Calculated properties

At the r2SCAN+rVV10 level, BaSrGaGeN (space group P21/m, monoclinic) (remark: without LO-TO splitting) shows a top optical phonon of 603 cm-1.
According to r²SCAN, chalcopyrite-type ZnSiP2 has a thermal pressure at 300 K (a) of 1.6 MPa/K, a thermal pressure at 300 K (b) of 1.6 MPa/K and a thermal pressure at 300 K (c) of 1.3 MPa/K.
According to r²SCAN, Sr3SbBO3 (space group P63/mmc, hexagonal) (evaluated at temperature T = 600 K) has a frequency below which heat is carried in 100 nm grains (50%) of 62 cm-1 and a frequency below which heat is carried in 100 nm grains (90%) of 152 cm-1.
According to r²SCAN, ZnMnAlS4 (space group Imma, orthorhombic) has a vibrational free energy (50 K) of 43 meV/atom, a vibrational free energy (100 K) of 41 meV/atom, a vibrational free energy (200 K) of 28 meV/atom, a vibrational free energy (298 K) of 5 meV/atom, a vibrational free energy (600 K) of -106 meV/atom and a vibrational free energy (1000 K) of -310 meV/atom.
According to r2SCAN+rVV10, InBi (space group P4/nmm, tetragonal) (evaluated at temperature T = 300 K) has a cubic forces at classical thermal displacements percent of harmonic of 28, a four phonon percent of heat carrying phonons scattering of 16 and a tunnelling percent of conductivity of 3.
At the r²SCAN level, Mg2SeS (space group I-42d) (at 300 K) shows a frequency below which heat is carried (50%) of 52 cm-1 and a frequency below which heat is carried (90%) of 130 cm-1.
At the r2SCAN with spin–orbit coupling level, p-type carriers in BaCaZr2O6 (space group Imm2, orthorhombic) shows a Seebeck coefficient at 900 K (doping 1e+18 per cm³) of 854 μV/K, a Seebeck coefficient at 900 K (doping 1e+19 per cm³) of 656 μV/K, a Seebeck coefficient at 900 K (doping 1e+20 per cm³) of 458 μV/K and a Seebeck coefficient at 900 K (doping 1e+21 per cm³) of 262 μV/K.
At the r2SCAN+U level, NiCr2TiO6 (space group R3, rhombohedral) shows a rms displacement along one axis at 298 K (Ni) of 0.062 Å, a rms displacement along one axis at 298 K (Cr) of 0.054 Å, a rms displacement along one axis at 298 K (Ti) of 0.058 Å and a rms displacement along one axis at 298 K (O) of 0.066 Å.
According to r2SCAN with spin–orbit coupling, electrons in the conduction band of Cu2MgSnSe4 (space group P-42m, tetragonal) (remark: The undoped crystal's own electrons and holes change the coefficient by 10 μV/K or more up to 10¹⁹ per cm³ at 300 K, up to 10²⁰ at 600 K and up to 10²⁰ at 900 K, and the second set's often at heavier doping and lower temperature too. Those values, of which some even have their sign reversed, hang on the overlap, and on giving electrons and holes the same relaxation time. r2SCAN can close a real gap. HSE06 gives these bands a gap of 0.40 eV) has a highest power factor over relaxation time (300 K) of 1.6 ×10¹⁰ W/(m K² s), a highest power factor over relaxation time (600 K) of 6.0 ×10¹⁰ W/(m K² s) and a highest power factor over relaxation time (900 K) of 13 ×10¹⁰ W/(m K² s).
At the r²SCAN level, PbAlIO6 (space group P312, trigonal) (evaluated at temperature T = 600 K) shows a cubic forces at classical thermal displacements percent of harmonic of 17, a four phonon percent of heat carrying phonons scattering of 15 and a tunnelling percent of conductivity of 12.
According to r²SCAN, CsKNa2Li12Si4O16 (space group I4/m, tetragonal) has a rms displacement at 298 K (Cs, c) of 0.090 Å, a rms displacement at 298 K (Cs, perpendicular to c) of 0.124 Å, a rms displacement at 298 K (K, c) of 0.095 Å, a rms displacement at 298 K (K, perpendicular to c) of 0.110 Å, a rms displacement at 298 K (Na, c) of 0.114 Å and a rms displacement at 298 K (Na, perpendicular to c) of 0.115 Å.
According to r²SCAN, MgSiO3 (space group Pbca) (remark: without LO-TO splitting) has a top optical phonon of 1151 cm-1. Experimentally, it has a highest zone-centre phonon of 1152 cm⁻¹ (60 K, polarised infrared reflectance).
At the r²SCAN level, Ca2PtO4 (space group Pbam, orthorhombic) shows a cohesive energy with spin-orbit coupling of 5.18 eV/atom.
According to r2SCAN+rVV10, Ca3BiP (space group Pnma, orthorhombic) has an isochoric specific heat at 298 K of 0.326 J/(g K).
At the HSE06 with spin–orbit coupling level, p-type carriers in Cu2InAlSe3S (space group P1, triclinic) shows a highest power factor over relaxation time (with a coefficient of at least 100 microvolt per K, 300 K) of 14 ×10¹⁰ W/(m K² s).
According to r²SCAN, KSi (space group P-43n, cubic) has a rms displacement along one axis at 0 K (K) of 0.070 Å and a rms displacement along one axis at 0 K (Si) of 0.064 Å.
According to r²SCAN, HfCoGa (space group P-62m, hexagonal) has a percent change of axes for 1 percent of volume (a) of 0.28 and a percent change of axes for 1 percent of volume (c) of 0.44.
According to r2SCAN with spin–orbit coupling, p-type carriers in Sr5(AsO4)3F (space group P63/m, hexagonal) (remark: The holes are so heavy that they may hop rather than move in bands, which the calculation assumes) has a Seebeck coefficient at 900 K (doping 1e+18 per cm³) of 848 μV/K, a Seebeck coefficient at 900 K (doping 1e+19 per cm³) of 649 μV/K, a Seebeck coefficient at 900 K (doping 1e+20 per cm³) of 451 μV/K and a Seebeck coefficient at 900 K (doping 1e+21 per cm³) of 253 μV/K.
According to HSE06 with spin–orbit coupling, electrons in the conduction band of CuNbS3 (space group Pnma, orthorhombic) has a highest power factor over relaxation time (300 K) of 13 ×10¹⁰ W/(m K² s), a highest power factor over relaxation time (600 K) of 25 ×10¹⁰ W/(m K² s) and a highest power factor over relaxation time (900 K) of 37 ×10¹⁰ W/(m K² s).
According to r²SCAN, luzonite-type InGa3P4 has a highest phonon frequency of 384 cm-1, a highest longitudinal phonon frequency at gamma of 379 cm-1, a mean phonon frequency of 238 cm-1, a Debye temperature of the mean phonon frequency of 456 K, a widest phonon gap of 82 cm-1 and a zero point energy of 44.2 meV/atom.
At the HSE06 with spin–orbit coupling level, electrons in La3CuGeS7 (space group P63) shows a Seebeck coefficient at 300 K (doping 1e+18 per cm³) of -526 μV/K, a Seebeck coefficient at 300 K (doping 1e+19 per cm³) of -329 μV/K, a Seebeck coefficient at 300 K (doping 1e+20 per cm³) of -148 μV/K and a Seebeck coefficient at 300 K (doping 1e+21 per cm³) of -38 μV/K.
According to HSE06 with spin–orbit coupling, electrons in the conduction band of TlClO4 (space group Pnma, orthorhombic) has a Seebeck coefficient at 300 K (doping 1e+18 per cm³) of -541 μV/K, a Seebeck coefficient at 300 K (doping 1e+19 per cm³) of -345 μV/K, a Seebeck coefficient at 300 K (doping 1e+20 per cm³) of -170 μV/K and a Seebeck coefficient at 300 K (doping 1e+21 per cm³) of -63 μV/K.
At the r2SCAN with spin–orbit coupling level, p-type carriers in Cu2CdSnTe3Se (space group Cm, monoclinic) (remark: The undoped crystal's own electrons and holes change the coefficient by 10 μV/K or more up to 10¹⁹ per cm³ at 300 K, up to 10²⁰ at 600 K and up to 10²⁰ at 900 K, and the second set's often at heavier doping and lower temperature too. Those values, of which some even have their sign reversed, hang on the gap, and on giving electrons and holes the same relaxation time. r2SCAN usually makes a gap too narrow. HSE06 gives these bands a gap of 0.51 eV) shows a Seebeck coefficient at 600 K (doping 1e+18 per cm³) of -49 μV/K, a Seebeck coefficient at 600 K (doping 1e+19 per cm³) of 13 μV/K, a Seebeck coefficient at 600 K (doping 1e+20 per cm³) of 166 μV/K and a Seebeck coefficient at 600 K (doping 1e+21 per cm³) of 80 μV/K.
According to r2SCAN+U and HSE06, Li2VO(SO4)2 (space group I4cm) has a static permittivity of 5.2.